AlNbPt2 [P4/mmm] by HSE06 hybrid DFT => θ_D from elastic constants 339.9 K
cubic niobium monoxide [Pm3̄m] by HSE06 hybrid DFT => density of states within about 0.2 eV of the Fermi energy 0.232 states/eV per atom
monoclinic Sn₂Si₃Ge₃ [Cm] by DFT-LDA => atomic volume 23.4 Å3/atom
hexagonal SrHOBr [P6₃mc] by r2SCAN+D3(BJ) => formation energy -2.31 eV/atom
SrInClBr2 [P21/m] by r2SCAN meta-GGA => atomic volume 34.5 Å3/atom
tetragonal niobium trialuminide [P4/mmm] by PET-OMAD-S (machine-learned potential) => atomic volume 16.4 Å3/atom
tetragonal CaAu₂Ge₂ [I4/mmm] by MACE-MPA-0 (machine-learned potential) => formation energy -0.44 eV/atom
tetragonal Mg₅SeTe₄ [I4̄m2] by HSEsol => calculated band gap E_g 2.94 eV
wurtzite indium nitride [P6₃mc], shear strain of +1.5% between the [11̄00] and [0001] directions by DFT-LDA => energy relative to the unstrained structure 0.520 meV per atom, shear stress τ 0.735 GPa
cubic Mg₄ZnCd₃Ga₄ [P4̄3m] by r2SCAN meta-GGA => lowest Γ-point phonon frequency excluding acoustic modes (imaginary reported as negative) 56.14 cm-1
monoclinic Ba₂CaMgZn₂Se₆ [C2/m] by DFT-LDA => atomic volume 24.6 Å3/atom
trigonal Sn₆S₅Se [P3̄m1] by DFT-LDA => atomic volume 23.5 Å3/atom
BaPdSi3 [I4mm] by AM05 => formation energy -0.61 eV/atom
Ba2Cu [P-3m1] by r2SCAN meta-GGA => formation energy 0.07 eV/atom
rhombohedral RbAgF₂ [R3̄m] by HSE06+BSE => binding energy E_b of the lowest-energy direct exciton 2.820 eV, first bright exciton energy E_X 3.425 eV
cubic V₂MoCr [Fm3̄m], +0.75% strain applied along the [110] axis by DFT-LDA => atomic volume 12.7 Å3/atom
tetragonal barium pernitride [I4/mmm] by r2SCAN meta-GGA => density ρ 4.965 g cm⁻³, average nearest-neighbour interatomic distance 1.717 Å, lattice parameter along the a axis 4.087 Å, unit-cell edge length c 6.620 Å, avg. NN distance at the Ba site (10 neighbors) 2.903 Å
MgAgAs-type LuNiSb by PET-OMat-S (machine-learned potential) => directionally averaged lattice thermal conductivity κ_L at 300 K 10.89 W/m-K, Tr(κ_L)/3 at 300 K with zero isotopic mass variance 11.09 W/m-K; vs measured: thermal conductivity = 5.9 W/(m K) (polycrystal, 300 K, less the electrons' part, laser flash)
tetragonal Al₂SbAs [P4/mmm], uniaxially strained by +2.4% along [110], zero transverse strain by HSE06 hybrid DFT => lowest Γ-point phonon frequency excluding acoustic modes (imaginary reported as negative) -107.4 cm-1
trigonal KGeAs [P3m1] by r2SCAN meta-GGA => lattice parameter along the a axis 3.896 Å, unit-cell edge length c 6.224 Å, density ρ 3.788 g cm⁻³, average nearest-neighbour interatomic distance 2.803 Å
monoclinic Sr₄AgAs [P2/m] by HSE06+D3(BJ) => lowest Γ-point phonon frequency excluding acoustic modes (imaginary reported as negative) 39.38 cm-1
orthorhombic W₅Ag [Cmmm], biaxially strained by -2% in the (001) plane by BEEF-vdW => calculated band gap E_g 0.00 eV
orthorhombic BaAlIn₂Ge [Imm2] by DFT (PBEsol) => formation energy -0.32 eV/atom
rhombohedral MgZnSe₂ [R3m], (0001) in-plane biaxial strain of +3%, no out-of-plane cell relaxation by PBEsol+D3 => calculated minimum direct band gap 1.256 eV